Computed values

## orthorhombic FeAlF5 (space group Cmcm, orthorhombic)
r2SCAN+U results
volume: 12 Å³ per atom
measured: FeAlF5 (Immm): volume = 11.71 Å³/atom (diffraction)

## face-centered cubic cadmium, non-spin-polarized
DFT-r2SCAN results
volume: 22 Å³ per atom
measured: Cd (P63/mmc): volume = 21.59 Å³/atom (diffraction)